Computed values

the barium yttrium nickel oxide BaY2NiO5 [#71] was studied in r²SCAN+U (remark: without LO-TO splitting), where its highest Γ-point phonon frequency equals 769 cm⁻¹. Experiment gives it a highest zone-centre phonon of 759 cm⁻¹ (295 K, infrared reflectivity).